DFT results

When spinel-type dipotassium tetracyanozincate is calculated with BLYP, the mean atomic volume is 24.0 A^3/atom. As measured, it has a volume of 22.41 Å³/atom (diffraction).

When rhombohedral diantimony tritelluride (space group R-3m, rhombohedral) is calculated with HSEsol, the θD is 183 K. When it is measured, the Debye temperature is 160 K (trigonal, 80 K).

We ran BEEF-vdW on double perovskite barium magnesium tungstate and found that its formation energy is -2.80 eV atom⁻¹.

When rocksalt yttrium monosulphide (space group Fm-3m, cubic) is calculated with r2SCAN0, the formation energy is -2.27 eV atom⁻¹.

When red lead (Pb3O4) is calculated with r²SCAN, the cohesive energy E_coh is 4.00 eV atom⁻¹. Experimentally, it has a cohesive energy of 3.3927 eV per atom (tetragonal, 0 K).

We ran SCAN on La5Ge3 (space group P63/mcm) and found that its mean atomic volume is 30.3 A^3/atom.

We ran PBE0 on Ca2Mg5Si8O22(OH)2 (space group C2/m) and found that its theoretical bandgap is 7.60 eV.

We ran HSE06+D3 on tetragonal zinc(II) fluoride and found that its theoretical bandgap is 6.15 eV. Measurements on it find a band gap of 7.0 eV.

We ran r²SCAN on dilead trioxide (Pb2O3) (space group P2_1/c, monoclinic) and found that its mean atomic volume is 15.7 A^3/atom. Experimentally, it has a volume of 15.28 Å³/atom (diffraction).

We ran HLE17 on Cd4P2I3 (space group Pbca, orthorhombic) (structure relaxed with r2SCAN+rVV10) and found that its theoretical bandgap is 1.94 eV.

When ZrB12 (space group Fm-3m) is calculated with r2SCAN0, the formation energy is -0.22 eV atom⁻¹.

When lithium nitrate (LiNO3) (space group R-3c, rhombohedral) is calculated with LDA, the formation energy is -1.34 eV atom⁻¹. Experiment gives it a formation enthalpy of -483.1 kJ/mol, or -1.001 eV/atom (298 K).